| crystal | space group | system | experiment | theory | calculated band gap [eV] |
|---|---|---|---|---|---|
| Na2Zn2S3 | P21/c | (010) surface, 10.6 Å film | bulk Na2Zn2S3 (C2/c): band gap 3.6 eV (powder, diffuse reflectance) | HSE06@PBE | 3.46 |
| Tl2Ga2Se2TeS | Fmm2 | - | - | DFT (r2SCAN) | 0.56 |
| Sn2GeZnO4 | Pm | - | - | DFT (LDA) | 0.73 |
| BP (boron phosphide) | R-3m | - | BP (phase not stated): band gap 2.1 eV (indirect, approximate) | hybrid DFT (HSE06) | 1.46 |